Calculations on a neutral N vacancy (next to 3 Ge) in Ge3Si3N8 [R3] (28-atom cell) with PBE yield a net spin magnetisation per cell of 0.969 Bohr magnetons and a largest atomic spin magnetic moment of 0.077 Bohr magnetons.

With PBEsol, we obtain for tetragonal Mn-Ni-Au compound Mn2NiAu [P4/mmm, tetragonal] a magnetic moment per atom of 2.11 μ_B/atom.

With HSE06@PBE, we obtain for MgZn3S4 [P3m1] a theoretical electronic band gap of 3.56 eV. Experiment gives Zn0.75Mg0.25S (alloy, P63mc) a band gap of 3.95 eV (film, 300 K, optical transmission).

Calculations on vacancy-ordered double perovskite cesium hexachlorotungstate(IV) [Fm-3m, cubic] with PET-OMat-S (machine-learned potential) yield a cell volume per atom of 33.1 Å^3/atom. Experimentally, Cs2WCl6 (Fm-3m) has a volume of 29.87 Å³/atom (293 K, diffraction).

Calculations on a neutral Co antisite on the Ni site in rhombohedral tantalum cobalt nickel silicide Ta2CoNiSi2 [R3m, rhombohedral] (24-atom cell) with PBE (remark: doubtful) yield a N(E) within ~0.4 eV of EF of 0.410 states/eV per atom.

With PBEsol, we obtain for Ca2F3Br [R3m] a highest zone-center phonon frequency of the computed cell of 377.3 cm-1.

With HSE06, we obtain for trigonal indium aluminum arsenide In2AlAs3 [P3m1, trigonal] a theoretical electronic band gap of 0.76 eV.

With r2SCAN+D3(BJ), we obtain for orthorhombic Br1 Cl4 I1 Li6 [Cmmm, orthorhombic] a polycrystalline shear modulus in the Voigt-Reuss-Hill approximation of 21.39 GPa, a Hill Young's modulus EH of 52.42 GPa, a Hill-averaged Poisson ratio of 0.226, a polycrystalline longitudinal elastic wave velocity vl of 4.598 km s⁻¹, a polycrystalline shear wave velocity of 2.737 km s⁻¹ and an elastic Debye temperature θD of 338.6 K.

With PBEsol, we obtain for a Ta-for-Hf substitution in D023 hafnium trialuminide (10% Ta) a N(E) within ~0.4 eV of EF of 0.290 states/eV per atom.

With revPBE, we obtain for a (010) slab of orthorhombic magnesium cadmium oxide Mg2CdO3 [Immm, orthorhombic] (6.7 Å film) (remark: doubtful: it includes the strain energy of another functional's geometry) a surface energy per unit area of 0.59 J/m2.

With LDA, we obtain for a (100) slab of orthorhombic Mg-Sn compound MgSn [Pmmn, orthorhombic] (5.3 Å film) a work function φ of 3.69 eV.

With PBE+D3(BJ), we obtain for a Sb-for-Se substitution (site 2 of 3) in trigonal ordered MoS0.5Se1.5 [P3m1, trigonal] (1 in 12) a theoretical widest DOS gap near the Fermi level EF of 0.515 eV and a theoretical energy separation between the highest filled and lowest empty states of 0.000 eV.

Calculations on a S-for-N substitution in wurtzite indium nitride [P6_3mc, hexagonal] (1 in 18) with PBEsol yield a cell length a of 3.564 angstrom, a c of 5.777 angstrom, an avg. dopant–NN distance (4 neighbors) of 2.494 angstrom and a relative change in volume per atom of 3.190 %.

Calculations on a (11-20) slab of rhombohedral potassium zinc phosphide K4ZnP2 [R-3m, rhombohedral] (14.2 Å film) with PBE+D3 yield an IP of 2.77 eV.

Calculations on a (001) slab of orthorhombic nickel monoaluminide (NiAl) [Pmmn, orthorhombic] (5.1 Å film) with PBE yield a N(E) within ~0.2 eV of EF of 0.562 states/eV per atom.

Calculations on sulvanite-type Cu3TaS4 [P-43m] with r2SCAN yield a theoretical widest DOS gap near the Fermi level EF of 2.104 eV and a theoretical energy separation between the highest filled and lowest empty states of 2.104 eV. In experiments on it, the band gap is 2.75 eV (powder, optical measurement).